First-principles data

## Mn2Fe3Ni2 (I4mm), -2% equibiaxial strain in (110)
r2SCAN results
remark: doubtful
magnetic moment per atom: 1.25 μB/atom

## VFe2Pt2 (C2/m), +1% uniaxial strain along [010]
PBEsol results
remark: doubtful
magnetic moment per atom: 0.89 μB/atom

## SrReF6 (R-3m)
TM results
magnetic moment per atom: 0.38 μB/atom

## AgTlMnTe2 (F222)
GAM results
magnetic moment per atom: 0.00 μB/atom

## Fe (Fm-3m), spins up-up-down-down
PBEsol results
magnetic moment per atom: 0.00 μB/atom
experiment: Fe (bcc α): saturation moment per atom = 2.2 μB

## Fe2AlB2 MAB phase, applied [100]–[001] shear of +5.4%
TASK results
magnetic moment per atom: 0.62 μB/atom
experiment: unstrained Fe2AlB2 (Cmmm): saturation moment per atom = 0.48 μB (2 K, saturation magnetisation)

## RhAgF6 (R-3)
TM results
magnetic moment per atom: 0.25 μB/atom

## VNi7 (Fm-3m)
LDA results
magnetic moment per atom: 0.11 μB/atom

## FeAs3O7 (C222_1)
r2SCAN results
remark: not the ground state; doubtful: it relaxed to a cell whose proportions differ from the given one's by over 8%
magnetic moment per atom: 0.45 μB/atom

## LuCr2AlO6 (R3)
r2SCAN+rVV10 results
magnetic moment per atom: 0.60 μB/atom

## Pd6NiBi (P4/mmm), +2% [001] uniaxial strain
PBEsol+SOC results
magnetic moment per atom: 0.16 μB/atom

## wolframite-type MnMoO4 (P2/c), -1.5% biaxial strain in the (001) plane
MS-PBEl results
magnetic moment per atom: 0.83 μB/atom

## Y5CoHg4 (P4/mmm), under an applied pressure of 1 GPa
HSE03 results
magnetic moment per atom: 0.07 μB/atom

## MnPtCuAl (F-43m), spins parallel
vdW-DF2 results
magnetic moment per atom: 0.95 μB/atom

## α-O, initial space group C2/m
r2SCAN results
magnetic moment per atom: 1.00 μB/atom

## CaRuPb2O6 (R-3), +3% [1-100] uniaxial strain
PBEsol results
magnetic moment per atom: 0.15 μB/atom